Simulation summary

| Compound | Symmetry | System | Method | Remark | Result | measured |
|---|---|---|---|---|---|---|
| BaYbCu2Se2F2 | P4mm | using the BaEuCu2Se2F2 cell parameters | PBEsol | - | reflectance at 589 nm 24.35 %; real part of the complex refractive index at 589 nm 2.922; extinction coefficient κ (λ = 589 nm) 0.261; real part of the complex refractive index at 193 nm 1.904; extinction coefficient κ (λ = 193 nm) 2.129 | - |
| V7Si | I4/mmm | - | PBEsol | doubtful: two programs disagree under PBEsol | reflectance at 589 nm 52.07 %; extinction coefficient κ (λ = 589 nm) 2.980; extinction coefficient κ (λ = 193 nm) 2.320 | - |
| Ir2NiCuAl6 | Amm2 | - | PBEsol | - | reflectance at 589 nm 45.05 %; real part of the complex refractive index at 589 nm 3.182; extinction coefficient κ (λ = 589 nm) 2.382; real part of the complex refractive index at 193 nm 1.872; extinction coefficient κ (λ = 193 nm) 2.532 | - |
| La5As4Bi | I4/mmm | -3% [110] uniaxial strain | PBEsol | - | reflectance at 589 nm 35.30 %; real part of the complex refractive index at 589 nm 3.138; extinction coefficient κ (λ = 589 nm) 1.509; extinction coefficient κ (λ = 193 nm) 2.399 | - |
| AlAsSiS | P3m1 | -1% biaxial strain parallel to (0001) | HSE06+BSE | - | reflectance at 589 nm 26.60 %; real part of the complex refractive index at 589 nm 3.131 | - |
| FeMoF6 | R-3 | using the CuMoF6 cell parameters | r2SCAN | - | reflectance at 589 nm 5.311 %; real part of the complex refractive index at 589 nm 1.578; extinction coefficient κ (λ = 589 nm) 0.142; real part of the complex refractive index at 193 nm 1.985; extinction coefficient κ (λ = 193 nm) 0.177 | - |
| SrMgSn2Se4 | Cmmm | -1.5% biaxial strain parallel to (100) | r2SCAN | - | reflectance at 589 nm 48.15 %; real part of the complex refractive index at 589 nm 3.809; extinction coefficient κ (λ = 589 nm) 2.501; real part of the complex refractive index at 193 nm 1.585; extinction coefficient κ (λ = 193 nm) 1.884 | - |
| Cs2Eu2PAs | P4mm | using the Cs2Ca2PAs cell parameters | PBEsol | - | reflectance at 589 nm 27.74 %; real part of the complex refractive index at 589 nm 3.117; extinction coefficient κ (λ = 589 nm) 0.551; real part of the complex refractive index at 193 nm 1.133; extinction coefficient κ (λ = 193 nm) 1.149 | - |
| tin monoselenide (SnSe) | I4/mmm | - | LDA | - | reflectance at 589 nm 60.42 %; extinction coefficient κ (λ = 589 nm) 3.857; real part of the complex refractive index at 193 nm 1.346; extinction coefficient κ (λ = 193 nm) 1.579 | SnSe (Pnma): refractive index 3.8 (at 589 nm) |
| BaCuZn2 | R3m | - | PBEsol | - | reflectance at 589 nm 70.75 %; real part of the complex refractive index at 589 nm 1.230; extinction coefficient κ (λ = 589 nm) 3.442; real part of the complex refractive index at 193 nm 0.777; extinction coefficient κ (λ = 193 nm) 1.534 | - |
| nitrogen (N) | P6_3/mmc | - | rev-vdW-DF2 | - | reflectance at 589 nm 2.922 %; real part of the complex refractive index at 589 nm 1.412; extinction coefficient κ (λ = 589 nm) 0.000; real part of the complex refractive index at 193 nm 1.590; extinction coefficient κ (λ = 193 nm) 0.000 | N2 (solid): refractive index 1.22 (4 K) |
| Cu5S4Te | I-4 | - | PBEsol | - | reflectance at 589 nm 78.01 %; real part of the complex refractive index at 589 nm 0.342; extinction coefficient κ (λ = 589 nm) 2.103; real part of the complex refractive index at 193 nm 1.837; extinction coefficient κ (λ = 193 nm) 1.784 | - |
| indium(III) antimonide (InSb) | Cmcm | P = 4 GPa | r2SCAN | - | reflectance at 589 nm 71.75 %; real part of the complex refractive index at 589 nm 3.903; extinction coefficient κ (λ = 589 nm) 5.589; real part of the complex refractive index at 193 nm 0.715; extinction coefficient κ (λ = 193 nm) 2.254 | InSb (F-43m) at ambient pressure: refractive index 4.03 (at 2070 nm, 300 K, reflectance) |
| Sr2NiTaO6 | Fm-3m | - | r2SCAN | - | reflectance at 589 nm 7.778 %; real part of the complex refractive index at 589 nm 1.752; real part of the complex refractive index at 193 nm 1.386 | - |
| In2GaP3 | C2/m | - | PBEsol | - | reflectance at 589 nm 50.72 %; real part of the complex refractive index at 589 nm 4.117; extinction coefficient κ (λ = 589 nm) 2.689; real part of the complex refractive index at 193 nm 1.010; extinction coefficient κ (λ = 193 nm) 2.301 | - |
| Hf2Co3Si4 | P-3m1 | - | PBEsol | - | reflectance at 589 nm 47.39 %; real part of the complex refractive index at 589 nm 3.330; extinction coefficient κ (λ = 589 nm) 2.563; real part of the complex refractive index at 193 nm 1.589; extinction coefficient κ (λ = 193 nm) 2.867 | - |
| NbWPd8 | P4/m | - | PBEsol | - | reflectance at 589 nm 63.55 %; extinction coefficient κ (λ = 589 nm) 4.362; real part of the complex refractive index at 193 nm 0.889; extinction coefficient κ (λ = 193 nm) 2.052 | - |
| Ta2NbVC3 | Cm | - | r2SCAN | - | reflectance at 589 nm 51.99 %; real part of the complex refractive index at 589 nm 3.709; extinction coefficient κ (λ = 589 nm) 2.955; real part of the complex refractive index at 193 nm 2.108; extinction coefficient κ (λ = 193 nm) 2.183 | - |
| Al2F3 | C2/m | - | r2SCAN | - | reflectance at 589 nm 9.026 %; real part of the complex refractive index at 589 nm 1.615; extinction coefficient κ (λ = 589 nm) 0.512; real part of the complex refractive index at 193 nm 1.313; extinction coefficient κ (λ = 193 nm) 0.359 | - |
| Nb4GaC2P | P-6m2 | at 4.5 GPa | PBEsol | - | reflectance at 589 nm 50.24 %; real part of the complex refractive index at 589 nm 3.899; extinction coefficient κ (λ = 589 nm) 2.709; real part of the complex refractive index at 193 nm 2.240; extinction coefficient κ (λ = 193 nm) 2.465 | - |
| tungsten diarsenide (WAs2) | C2/m | -1.2% biaxial strain parallel to (100) | PBEsol | - | reflectance at 589 nm 47.45 %; real part of the complex refractive index at 589 nm 4.133; extinction coefficient κ (λ = 589 nm) 2.260; real part of the complex refractive index at 193 nm 1.901; extinction coefficient κ (λ = 193 nm) 3.041 | - |
| carbon monoxide (CO) | Pnma | P = 0.5 GPa | GW (G0W0@HSE06) | doubtful: the result may owe much to the strain of another method's geometry | reflectance at 589 nm 1.970 %; real part of the complex refractive index at 589 nm 1.327; real part of the complex refractive index at 193 nm 1.369; extinction coefficient κ (λ = 193 nm) 0.000 | CO (P213): refractive index 1.3 (film, at 632.8 nm, 20 K, laser interferometry) |
| HIrS2 | Pmn2_1 | - | GW (G0W0@r2SCAN) | doubtful | reflectance at 589 nm 37.71 %; real part of the complex refractive index at 589 nm 4.077; extinction coefficient κ (λ = 589 nm) 0.636 | - |
| AgCuTeO4 | I-4 | - | PBEsol | - | reflectance at 589 nm 15.14 %; real part of the complex refractive index at 589 nm 1.823; real part of the complex refractive index at 193 nm 1.715; extinction coefficient κ (λ = 193 nm) 1.049 | - |